First-principles data

orthorhombic ReOsO4 in Cmmm; r2SCAN; largest atomic magnetic moment 1.13 μ_B; J_s 0.18 T; magnitude of the spin polarization at the Fermi level 34 %
orthorhombic InTlBr2 in Amm2; r2SCAN; E_hull (compound itself excluded from the hull) -2 meV atom⁻¹
Rb4CuSi2O7 in P-1; r2SCAN; formation energy from the elements -2.2 eV/atom
tetragonal thallium monosulfide in I4/mcm; r2SCAN; mean atomic volume 27 Å³/atom; vs experiment: volume 25.76 Å³/atom (diffraction)
orthorhombic K2TiO3 (potassium metatitanate) in Cmcm; r2SCAN; mean atomic volume 16 Å³/atom
monoclinic BiBaO2Br in C2/m; vdW-DF3-opt2; mean atomic volume 23 Å³/atom
YCu2GeSi in I4mm; r2SCAN; mean atomic volume 16 Å³/atom
La2NBr3 in Ibam; r2SCAN+rVV10; mean atomic volume 27 Å³/atom
β-zinc molybdenum oxide; HSE06; calculated smallest direct band-gap energy E_g,dir 3.57 eV; vs experiment: band gap 3.22 eV (wolframite)
ReMn2H6 in Fm-3m; r2SCAN+rVV10; formation energy from the elements 0.0 eV/atom
Re2Ni3Si in P63/mmc; r2SCAN; rigidity modulus 150 GPa; elastic modulus (E) 388 GPa
tetragonal CaSiN2 (calcium silicon nitride) in I-42d; DD-RSH-CAM; calculated bandgap energy 6.3 eV; vs experiment: CaSiN2 (Pbca): optical gap 4.5 eV (at an unstated temperature, by diffuse reflectance)
orthorhombic NiLiSi2 in Cmcm; r2SCAN; ρ 3.96 g cm⁻³; energy of cohesion 4.29 eV/atom; electronic density of states at the Fermi level N(E_F) 0.21 per eV per atom
rhombohedral HgSrO2 in R-3m; r2SCAN; mean atomic volume 20 Å³/atom; vs experiment: HgSrO2 (P3221): volume 20.14 Å³/atom (diffraction)
tetragonal Ga2TiCs2As4 in P4_2/mcm; r2SCAN+rVV10; bulk elastic modulus 34 GPa
CsPb2Nb3O10 in P4/mmm; PBE; ρ 6.58 g cm⁻³; E_hull (compound itself excluded from the hull) 10 meV atom⁻¹; energy of cohesion 5.94 eV/atom